Simulation summary

La2PtAuZn4 in Amm2, no. 38 | DFT-HSE06 | density of states within about 0.4 eV of the Fermi level: 0.435 states/eV per atom
NbZn in P4/nmm, no. 129 | DFT-PBEsol | density of states within about 0.4 eV of the Fermi level: 0.830 states/eV per atom | elastic constant C11: 167.2 GPa | elastic constant C12: 145.3 GPa | elastic constant C13: 85.86 GPa | elastic constant C33: 219.6 GPa | elastic constant C44: -1.65 GPa
ZrS2I2 in P-1, no. 2, two-dimensional crystal, 2L | HSE06+D3 | theoretical smallest direct gap: 2.269 eV
Pd2In in C2/m | DFT-PBEsol | elastic Debye temperature: 291.4 K
In5Ga2P3Sb4 in Cm, Si substituting for In (site 3 of 5), 1 in 15 | PET-MAD-S 1.6 (machine-learned potential) | substitution energy: 0.67 eV
Tl2LiMnH6 in P-3m1, no. 164 | DFT-PBEsol | theoretical band gap: 0.00 eV
hexagonal Ga2S3 in P6_1, no. 169, sodium substituting for gallium (NaGa) (site 2 of 2), 1 out of 12 | DFT-PBEsol | theoretical widest gap near the Fermi level: 1.720 eV | theoretical gap between filled and empty levels: 1.720 eV; vs expt.: undoped Ga2S3 (α, monoclinic, Cc): optical gap = 3.44 eV
K2LaReN4 in I-4, no. 82, (100) surface plane, film 15.2 angstroms in thickness | r2SCAN+SOC | electron affinity: 1.39 eV
FeIr3Ga2 in P4/mmm, (101) surface, 8.5 Å film | DFT-PBEsol | work function: 4.56 eV
Cs3Bi3S3Te2Se in Cm, no. 8 | r2SCAN+rVV10 (remark: doubtful: it includes the strain energy of another functional's geometry) | energy of mixing from CsBiSTe and CsBiSSe in the R3m structure: 7.308 meV/atom
BeHg5Te6 in Cm | DFT-r2SCAN | volume: 32.9 Å³/atom
Zr6VSb2 in P-62m, no. 189 | DFT-PBEsol | lattice constant a: 7.710 Å | lattice constant c: 3.686 Å | density: 7.366 g/cm³ | mean distance to the nearest neighbour: 2.828 Å | mean distance from Zr to its 2 nearest neighbours: 2.811 Å
ZrIBr2 in Ama2, Cl substituting for I, 1 in 8 | MACE-MPA-0 (machine-learned potential) (remark: doubtful: it includes the strain energy of another functional's geometry) | substitution energy: -0.89 eV
Cs2GeBrCl4I in I4mm, no. 107 | PET-OMat-S (machine-learned potential) | bulk modulus: 8 GPa
Mo2AsS2 in P2_1/m, no. 11 | r2SCAN+SOC (remark: doubtful: it includes the strain energy of another functional's geometry) | energy of formation: -0.69 eV/atom
ScMnF5 in C2/c, no. 15, neutral fluorine vacancy (VF) (site 1 of 3), calculated in a cell of 28 atoms | DFT-PBEsol | theoretical widest gap near the Fermi level: 1.198 eV | theoretical gap between filled and empty levels: 1.198 eV
Ta3V2C5 in I4/mmm, no. 139 | DFT-PBEsol | density of states within about 0.2 eV of the Fermi level: 0.482 states/eV per atom | shear modulus (Hill average): 222.2 GPa | Young's modulus (Hill average): 544.0 GPa | elastic constant C11: 618.8 GPa | elastic constant C12: 243.5 GPa | elastic constant C13: 133.1 GPa
ScHfSn, (100) film, about 8 Å thick ({110} on the underlying tetragonal axes), with Zr for the outermost Sc | HSE12 | theoretical band gap: 0.00 eV
Pr2BiO2 in I4/mmm | DFT-PBEsol | net moment: 0.75 μB/atom
Y3Zn2Ga in P4/mmm, no. 123 | PET-OMAD-S (machine-learned potential) | shear modulus (Hill average): 32.45 GPa | Young's modulus (Hill average): 82.83 GPa | elastic constant C11: 86.68 GPa | elastic constant C12: 47.60 GPa | elastic constant C13: 50.39 GPa | elastic constant C33: 85.47 GPa
AlAs in P4_2/mnm, no. 136 | N12-SX | theoretical widest gap near the Fermi level: 2.291 eV | theoretical gap between filled and empty levels: 2.291 eV; vs expt.: AlAs (zincblende, F-43m): band gap = 2.15 eV (298 K)
Li2PtBr6 in P-31m, no. 162, two-dimensional crystal, 1 ML | HSE06+D3 | cleavage energy: 0.14 J/m2
ilmenite-type ZnSnO3 in R-3, (0001) surface, 4.7 Å film | DFT (LDA) | theoretical band gap: 2.46 eV; vs expt.: bulk ZnSnO3 (R-3): optical gap = 3.7 eV (at an unstated temperature, by optical absorption)
Ca3Pd2 in R-3, no. 148, hafnium substituting for calcium (HfCa) (14-fold site), 1 out of 18 | DFT-r2SCAN | density of states within about 0.4 eV of the Fermi level: 0.429 states/eV per atom
AlB2-type MgB2 in P6/mmm | DFT-r2SCAN | density of states within about 0.4 eV of the Fermi level: 0.221 states/eV per atom
ScRu2P2 in I4/mmm, no. 139, (100) surface plane, film 7.9 angstroms in thickness | DFT-r2SCAN | density of states within about 0.2 eV of the Fermi level: 0.489 states/eV per atom
SnN2 in Pa-3, no. 205 | TASK | theoretical smallest direct gap: 2.294 eV
D03 Fe3Ge, indium substituting for iron (InFe) (next to 4 Fe and 4 Ge), In doping level: 8.33% | optPBE-vdW | density of states within about 0.4 eV of the Fermi level: 0.798 states/eV per atom | spin polarisation near the Fermi level: -9.84 % | net spin moment of the cell: 20.57 μB | largest spin moment on one atom: 2.424 μB
Zr5FePt2 in Pbam, no. 55, (100) surface plane, film 10.7 angstroms in thickness | DFT (LDA) | work function: 2.77 eV
ZrTa2Al4 in I4/mmm, no. 139, (101) surface plane, film 4.2 angstroms in thickness | mTASK | theoretical band gap: 0.00 eV
Pb2FeBiO6 in C2/m, no. 12, (010) surface plane, film 11.3 angstroms in thickness | DFT-HSE06 (remark: not the ground state) | largest spin moment on one atom: 2.741 μB
wurtz-stannite Cu2CdSiS4, mercury substituting for cadmium (HgCd), 1 out of 4 | DFT-r2SCAN | lattice constant a: 7.609 Å | lattice constant b: 6.443 Å | lattice constant c: 6.247 Å | mean distance from the doped site to its 4 nearest neighbours: 2.572 Å | change in volume per atom: 0.156 %